First-principles data

With MACE-MPA-0 (machine-learned potential), we obtain for Cd2Zn3S2Te3 [R3m] (at 1.5 GPa) a volume per atom of 28 Å³ per atom.
With PBEsol, we obtain for ordered LaIn0.5Ga0.5O3 [R-3] a volume per atom of 13 Å³ per atom.
Calculations on AgYBaSe3 [Cmcm] with PBEsol yield a volume per atom of 26 Å³ per atom. In the lab, it shows a volume of 26.36 Å³/atom (diffraction).
Calculations on BiIn6Sb2Te2Se [C2/m] with GAM yield a volume per atom of 33 Å³ per atom.
With mBEEF, we obtain for ordered In0.75Al0.25As0.5P0.5 [P3m1] a volume per atom of 26 Å³ per atom.
With PET-MAD-S 1.6 (machine-learned potential), we obtain for InCuPt2 [Cmmm] a volume per atom of 15 Å³ per atom.
Calculations on Ga5N2PSbAs [Cm] with PBEsol yield a volume per atom of 18 Å³ per atom.
Calculations on ordered CuIn0.5Ga0.5SeTe [C2] (-1.5% isotropic strain within the (001) plane) with r2SCAN+rVV10 yield a volume per atom of 25 Å³ per atom.
With HSE06, we obtain for ZrHf3CN3 [Pm-3m] a volume per atom of 12 Å³ per atom.
With Stillinger-Weber (force field), we obtain for Hg2CdSe2Te [Cmc21] a volume per atom of 30 Å³ per atom.
With PBEsol, we obtain for IrCa2B [R3m] a volume per atom of 22 Å³ per atom.
With LDA, we obtain for BaPdZn2 [R-3m] a volume per atom of 22 Å³ per atom.
Calculations on Mg2RuGa3 [R-3m] with MS-PBEl yield a volume per atom of 16 Å³ per atom.
With PBEsol, we obtain for SnAlY [P-6m2] a volume per atom of 23 Å³ per atom.
With BEEF-vdW, we obtain for magnesium cyanamide [R-3m] a volume per atom of 11 Å³ per atom.
Calculations on ordered Al0.8Ga0.2N [Immm] with MS-PBEl yield a volume per atom of 9 Å³ per atom.
With PET-MAD-S 1.6 (machine-learned potential), we obtain for ordered Cs0.5Rb0.5NaSe [P4mm] a volume per atom of 32 Å³ per atom.
With PET-OMAD-S+D3(BJ) (machine-learned potential), we obtain for ordered AuSeBr0.25Cl0.75 [P1] a volume per atom of 24 Å³ per atom.
With optPBE-vdW, we obtain for ordered SrScIn0.75Ga0.25 [I4mm] (-2% [110] uniaxial strain) a volume per atom of 31 Å³ per atom.
Calculations on MgSc2Zn [Fm-3m] with TPSS yield a volume per atom of 20 Å³ per atom.
Calculations on BaSiCl6 [Fm-3m] with MS-PBEl yield a volume per atom of 37 Å³ per atom.
Calculations on In3AsSb2 [P-4m2] with PBEsol yield a volume per atom of 32 Å³ per atom.
With PBEsol, we obtain for Bi2AsSe2 [C2/m] a volume per atom of 27 Å³ per atom.
Calculations on In5GaAs6 [P-4m2] with PET-MAD-S 1.6 (machine-learned potential) yield a volume per atom of 27 Å³ per atom.